Simulation summary

According to PBE, ordered Mg₀.₅Zn₀.₅O (R-3m) has a theoretical bandgap energy of 2.40 eV. In experiments on Mg0.5Zn0.5O (alloy), the band gap is 4.5 eV (film).
At the HSE06@PBE level, GeSi₂N₄ (R3m) (pressurized to 5 GPa) shows a theoretical bandgap energy of 4.05 eV.
At the PBEsol level, Ta2TiVC4 (Pmmm) (+1.6% biaxial strain in the (010) plane, other dimensions held) shows a theoretical bandgap energy of 0.00 eV.
At the r2SCAN level, Al₂NP (R3m) (fixed Ga₂NP cell) shows a theoretical bandgap energy of 0.00 eV.
According to HSE06@PBE, Ag4ClI3 (P3m1) (+3% shear strain between [1-100] and [0001]) has a theoretical bandgap energy of 2.03 eV.
At the GW (G0W0@PBE) level, Bi₂OTe₂ (P4/nmm) shows a theoretical bandgap energy of 0.92 eV.
At the HSE03 level, In3ScO6 (R3) (+4.5% shear strain between [1-100] and [11-20]) shows a theoretical bandgap energy of 3.21 eV.
According to WC, ordered InTa₀.₅Nb₁.₅Ge₂Sb (I4mm) has a theoretical bandgap energy of 0.00 eV.
According to PBEsol, MgZn₂O₃ (R3) (pressurized to 5 GPa) has a theoretical bandgap energy of 1.50 eV. As measured, MgZn2O3 (alloy, P63mc) has a band gap of 3.99 eV (film, optical transmission).
At the PBEsol level, cubic cadmium monosulfide (F-43m) shows a theoretical bandgap energy of 1.00 eV. Experimentally, CdS (F-43m) has a band gap of 2.5 eV (β, zincblende).
According to HSE06, ordered In₀.₅Al₀.₅As₀.₅Sb₀.₅ (Pmm2) (uniaxial strain ε = +2.4% along [001]) has a theoretical bandgap energy of 0.64 eV.
According to HSE06@PBE, Mg₂PBr (R3m) has a theoretical bandgap energy of 1.24 eV.
According to SCAN, TiSi₂O₆ (C2) (-2.4% biaxial strain parallel to (001)) has a theoretical bandgap energy of 4.83 eV.
According to PBE0@PBE, Y2InGaO6 (P-6m2) (+2% uniaxial strain along [11-20]) has a theoretical bandgap energy of 4.65 eV.
At the optB88-vdW level, SnOS (P4/nmm) shows a theoretical bandgap energy of 0.00 eV.
At the GLLB-SC level, ordered W₀.₇₅Mo₀.₂₅SSe (P3m1) shows a theoretical bandgap energy of 1.15 eV.
At the LAK level, ordered Ge₀.₅Si₀.₅C (P3m1) (P3m1-type order, 38% pairs of dissimilar atoms) shows a theoretical bandgap energy of 2.87 eV.
According to HSE06, zinc-blende GaN (F-43m) has a theoretical bandgap energy of 3.05 eV. As measured, GaN (F-43m) has a band gap of 3.27 eV (zinc-blende, approximate value).
According to HSE06, SnPtTe₄ (P2/m) has a theoretical bandgap energy of 0.00 eV.
At the GW (G0W0@PBE) level, ordered Ge₀.₂₅Si₀.₇₅ (Pmn2₁) (-1.5% biaxial strain parallel to (010)) shows a theoretical bandgap energy of 0.79 eV.
At the GLLB-SC level, BaAl₂HfO₆ (R32) (pressurized to 4.5 GPa) shows a theoretical bandgap energy of 5.77 eV.
At the PBEsol level, RuFe₂Pd (P4/mmm) (+0.75% biaxial strain parallel to (100)) (remark: not the ground state) shows a theoretical bandgap energy of 0.00 eV.
According to HSE06@PBE, lead monotelluride (PbTe) (Cmcm) has a theoretical bandgap energy of 0.96 eV. When PbTe (rock salt, Fm-3m) is measured, the band gap is 0.19 eV (4 K, earlier experiment).
At the HSEsol level, SnSi5C6 (P3m1) (-1.5% uniaxial strain along [0001]) shows a theoretical bandgap energy of 1.53 eV.
At the PBE0@PBE level, high quartz (silicon(IV) oxide) (+2% [11-20] uniaxial strain, lateral dimensions fixed) shows a theoretical bandgap energy of 8.03 eV. When unstrained SiO2 (hexagonal, P3121) is measured, the band gap is 8.9 eV (direct).
According to GW (G0W0@LDA), rock-salt calcium monosulfide (Fm-3m) (+0.75% biaxial strain parallel to (001)) has a theoretical bandgap energy of 4.27 eV. In experiments on unstrained CaS (Fm-3m), the band gap is 4.4 eV (indirect).
At the optB88-vdW level, strontium digallide (SrGa₂) (P6/mmm) (uniaxial strain ε = -3% along [1-100]) shows a theoretical bandgap energy of 0.00 eV.
According to PBE, InMnO₃ (P6₃/mmc) (collinear AFM, moments changing sign from one (0001) plane to the next) has a theoretical bandgap energy of 0.00 eV.
According to PBEsol, ordered ZnGe₀.₅Si₀.₅N₂ (Pc) (+3% biaxial strain parallel to (010)) has a theoretical bandgap energy of 2.26 eV.
According to PBE0, BaMgFeH₆ (F-43m) has a theoretical bandgap energy of 4.13 eV.
According to HSE06+D3(BJ)-ATM, Zr3TiSe8 (Amm2) has a theoretical bandgap energy of 1.29 eV.
At the r²SCAN+D3(BJ) level, chalcopyrite cadmium tin diarsenide shows a theoretical bandgap energy of 0.00 eV. As measured, it has a band gap of 0.26 eV.